Simulation summary

[r²SCAN] SbTeU (P4/nmm, tetragonal): net magnetization = 0.93 μB per atom [lab value: saturation moment per atom = 0.64 μB (5 K, spontaneous moment from easy-axis magnetisation)]
[BEEF-vdW] Ga4HoY (F-43m, cubic), SL with (m, n) = (1, 1): net magnetization = 0.61 μB per atom
[LAK] AuCuPtTi (I-4m2, tetragonal): net magnetization = 0.16 μB per atom
[GGA-PBEsol] CsS2Tb (R-3m, rhombohedral): net magnetization = 1.50 μB per atom
[GGA-PBEsol] CoCu2 (Cmcm, orthorhombic): net magnetization = 0.51 μB per atom
[r²SCAN] CoCrFeRu (I-4m2, tetragonal), SL with (m, n) = (1, 1) (remark: doubtful): net magnetization = 0.61 μB per atom
[GGA-PBEsol] Ni2Pd (P-3m1, trigonal): net magnetization = 0.56 μB per atom
[GGA-PBEsol] ordered Fe3Al0.5Ga0.5 (P4/mmm, tetragonal), SL with (m, n) = (1, 1): net magnetization = 1.46 μB per atom
[HSE06] MnCoFe6Pd2Ni2 (Pm), 2 + 2 superlattice: net magnetization = 2.17 μB per atom
[MS2] CrFeIrPt (Pmm2, orthorhombic), SL with (m, n) = (1, 1) (remark: not the ground state): net magnetization = 1.57 μB per atom
[LDA] HfSe4V (P-3m1, trigonal), SL with (m, n) = (2, 2): net magnetization = 0.17 μB per atom
[LDA] CrSCl, sheet, two layers, parallel, Cl over Cl: net magnetization = 1.00 μB per atom
[r²SCAN] AuCaCoGeSi (Imm2, orthorhombic), SL with (m, n) = (3, 3): net magnetization = 0.30 μB per atom
[GGA-PBEsol] Cr2Ru2Fe2InGa (P-4m2), 1 + 1 superlattice: net magnetization = 0.27 μB per atom
[r²SCAN] FeZnZr2 (P4/mmm, tetragonal): net magnetization = 0.11 μB per atom
[GGA-PBEsol] AuNi2Pd2 (Pmmm, orthorhombic), SL with (m, n) = (1, 1): net magnetization = 0.38 μB per atom
[GGA-PBEsol] CuNi (P-3m1, trigonal), SL with (m, n) = (4, 4): net magnetization = 0.25 μB per atom
[MGGAC] Fe4NbPt2Ta (P4/mmm, tetragonal), SL with (m, n) = (1, 1): net magnetization = 0.72 μB per atom
[GGA-PBEsol] CoCuGaRu (P4mm, tetragonal): net magnetization = 0.44 μB per atom
[rVV10+SOC] HfVSe2S2 (P3m1), 4 + 4 superlattice: net magnetization = 0.18 μB per atom
[OFR2] AsPS2U2 (P4/nmm, tetragonal), SL with (m, n) = (1, 1): net magnetization = 0.74 μB per atom
[PBEsol+SOC] FePd3Pt4 (I4/mmm, tetragonal): net magnetization = 0.61 μB per atom
[r²SCAN] AlCoGe (P4/nmm, tetragonal): net magnetization = 0.18 μB per atom
[HSEsol] Co (cobalt) (Fm-3m, cubic): net magnetization = 1.80 μB per atom [lab value: saturation moment per atom = 1.753 μB (fcc, 0 K)]
[SOGGA] AgCdFeNiZn4 (Pmmm, orthorhombic), SL with (m, n) = (1, 1) (remark: doubtful): net magnetization = 0.30 μB per atom
[r²SCAN] CCuInTbY (Pmmm, orthorhombic), SL with (m, n) = (3, 3): net magnetization = 1.24 μB per atom
[GGA-PBEsol] Co10CuPd (P-6m2), 1 + 1 superlattice: net magnetization = 1.33 μB per atom
[LDA] Fe3Al (triiron aluminide) (Pm-3n, cubic): net magnetization = 1.42 μB per atom [lab value: Fe3Al (Fm-3m): saturation moment per atom = 1.3 μB]
[r²SCAN] CrGaRu2Zn (Pmmn, orthorhombic), SL with (m, n) = (2, 2): net magnetization = 0.27 μB per atom
[LDA] Mn2Ni2Pt (P4/m, tetragonal), SL with (m, n) = (1, 1): net magnetization = 1.67 μB per atom
[PBEsol+SOC] MnNi6Pt (P4/mmm, tetragonal), SL with (m, n) = (1, 1): net magnetization = 0.80 μB per atom
[r²SCAN] Am2BrClO2 (P4mm, tetragonal), SL with (m, n) = (1, 1): net magnetization = 2.00 μB per atom